DFT results

GGA-PBEsol run on ZnCoMnMo (space group F-43m) finished: average volume per atom = 12 Å³ per atom
LDA (VWN) run on Cu4Al3 (space group I4/mmm) finished: calculated band gap = 0.0 eV [measured: Cu4Al3 (monoclinic): band gap 0 eV (metallic, no gap)]
PET-OMat-S (machine-learned potential) run on Mo4GeC2P (space group P-6m2) finished: average volume per atom = 13 Å³ per atom
PBEsol+SOC run on infinite-layer SrCuO2 (space group P4/mmm) finished: electronic DOS in a window of about ±0.2 eV centered on the Fermi energy = 0.183 states/eV per atom
MACE-MPA-0 (machine-learned potential) run on Be3Cd2S5 (space group I-4m2) (remark: without LO-TO splitting) finished: highest phonon wavenumber at q = 0 (without LO–TO splitting) = 565 cm-1
r²SCAN+rVV10 run on CO2 (space group Cmce) (remark: doubtful) finished: lattice constant a = 5.285 Å, lattice parameter b = 4.757 Å, cell length c = 6.432 Å
r²SCAN+rVV10 run on C10H24N2NiO6 (space group C2), at a pressure of 4 GPa finished: average volume per atom = 7 Å³ per atom [measured: C10H24N2NiO6 (C2) at ambient pressure: volume 8.98 Å³/atom (293 K, diffraction)]
evGW0@r²SCAN run on ordered GaTe0.5S0.5 (space group R3m), under uniaxial strain of -3% in the [1-100] direction, other dimensions fixed finished: calculated min. direct gap = 1.655 eV
r²SCAN run on Sc2CaO4 (space group Pnma), at a pressure of 10 GPa finished: calculated band gap = 4.0 eV
PET-OMat-S (machine-learned potential) run on BaTiP2 (space group R-3m), on the lattice of BaHfP2 finished: c44 = 41.07 GPa, Poisson's ratio (Voigt–Reuss–Hill average) = 0.229, longitudinal acoustic velocity (polycrystalline average) = 4.834 km s⁻¹, polycrystalline shear wave velocity = 2.865 km s⁻¹, θD from the mean sound velocity = 324.3 K
SG4 run on Zn3BeSe2Te2 (space group Pmm2) (remark: without LO-TO splitting) finished: highest phonon wavenumber at q = 0 (without LO–TO splitting) = 481 cm-1
HSE06+D3 run on CBrN (space group Pmmn) finished: average volume per atom = 24 Å³ per atom
GGA-PBEsol run on Cu2Ni3Co (space group P-3m1) finished: bulk elastic modulus = 207 GPa
PET-OMat-S (machine-learned potential) run on AlCo3MoV3 (space group P-6m2) finished: formation enthalpy = 0.0 eV atom⁻¹
r²SCAN run on ordered Sn0.4Ge0.6S (space group Immm) finished: formation enthalpy = -0.2 eV atom⁻¹
r²SCAN run on GaPbPt4Y2 (space group P-31m) finished: electronic DOS in a window of about ±0.4 eV centered on the Fermi energy = 0.452 states/eV per atom, energy relative to the ordered P-3m1 structure = -19.50 meV per atom
GGA-PBEsol run on Cu2NiCo2 (space group C2/m), -1% uniaxial deformation along [010] finished: lattice constant a = 8.249 Å, lattice parameter b = 2.442 Å, cell length c = 6.091 Å, density = 9.400 g/cm3, ⟨dNN⟩ = 2.408 Å, shortest bond length from Co to its first coordination sphere = 2.360 Å
HSE06+D3(BJ) run on Ga4In4Se7Te (space group P3m1) finished: calculated band gap = 1.1 eV
HSE06 run on ZrV2WN2 (space group P21/m) finished: electronic DOS in a window of about ±0.4 eV centered on the Fermi energy = 0.346 states/eV per atom
WC run on SnIn2GeS4 (space group P2/m) finished: calculated band gap = 0.0 eV
GGA-PBEsol run on InCu6V (space group P4/mmm) (remark: not the ground state; without LO-TO splitting) finished: highest phonon wavenumber at q = 0 (without LO–TO splitting) = 257 cm-1
LDA run on Kr (space group Fm-3m) finished: electron effective mass = 0.40 m0 [measured: Kr (solid, Fm-3m): electron mass 0.5 m_e (from Wannier series of methyl iodide impurity, impurity absorption spectra)]
HSE03 run on Ir3GaGe2 (space group P6/mmm) finished: calculated band gap = 0.0 eV
PBEsol+DMFT run on ZrV2Se4Te2 (space group P3m1) finished: largest paramagnetic-state d-shell local moment at long times = 1.205 Bohr magnetons, max. instantaneous d moment = 2.108 Bohr magnetons, mass enhancement m*/m = 2.038
GGA-PBEsol run on CuAgNiCo (space group Pmm2), -0.5% uniaxial deformation along [001] finished: average volume per atom = 12 Å³ per atom
HSE06 run on PbCoZrLi (space group P4/nmm) finished: electronic DOS in a window of about ±0.4 eV centered on the Fermi energy = 0.374 states/eV per atom
GGA-PBEsol run on TiW2CrN4 (space group P-6m2) finished: average volume per atom = 9 Å³ per atom
r²SCAN-L run on ZrNbC (space group P-3m1), at 2.5 GPa finished: calculated band gap = 0.0 eV
HSE06 run on karelianite (V2O3), +1% uniaxial deformation along [11-20] finished: maximum spin magnetic moment on a single atom = 1.898 Bohr magnetons [measured: unstrained V2O3 (R-3c): ordered moment 1.2 μB (for V)]
LDA run on PbSi7C2 (space group Cm) finished: electronic DOS in a window of about ±0.2 eV centered on the Fermi energy = 0.068 states/eV per atom
r²SCAN run on PdTcO4 (space group P21/c), same cell size and shape as MnPdO4 (remark: doubtful: a missing or small moment may come from starting with too little spin, or none) finished: electronic DOS in a window of about ±0.4 eV centered on the Fermi energy = 0.410 states/eV per atom
PBEsol+DMFT run on W2MnPtNi2 (space group P4mm), +0.8% biaxial strain in the (100) plane finished: largest paramagnetic-state d-shell local moment at long times = 2.793 Bohr magnetons, max. instantaneous d moment = 3.177 Bohr magnetons